Simulation summary

| Compound | Symmetry | experimental value | Functional | Result |
|---|---|---|---|---|
| Sr3Ba3As2N2 | P63/mmc | - | r2SCAN+rVV10 | atomic volume 27.9 Å^3/atom |
| monoclinic AgO | - | volume 13.33 Å³/atom (diffraction) | r2SCANh | atomic volume 13.5 Å^3/atom |
| InCdPSe | Pmn21 | - | r2SCAN+rVV10 | shear modulus of elasticity 22 GPa; elastic modulus 60 GPa |
| CrO5P | P4/n | - | HSE06 hybrid DFT | calculated smallest direct band-gap energy Eg,dir 3.41 eV |
| HfS2I2 | C2/m | - | r2SCAN+D4 | shear modulus of elasticity 10 GPa; elastic modulus 24 GPa |
| CuLaTe2 | P21/c | - | r2SCAN meta-GGA | shear modulus of elasticity 26 GPa; elastic modulus 67 GPa |
| (10-10)-oriented SnTi2C MAX phase surface | - | - | r2SCAN meta-GGA | surface energy γ 1.56 J m⁻² |
| Cd2Na | P6/mmm | - | r2SCAN+rVV10 | calculated bandgap energy 0.00 eV |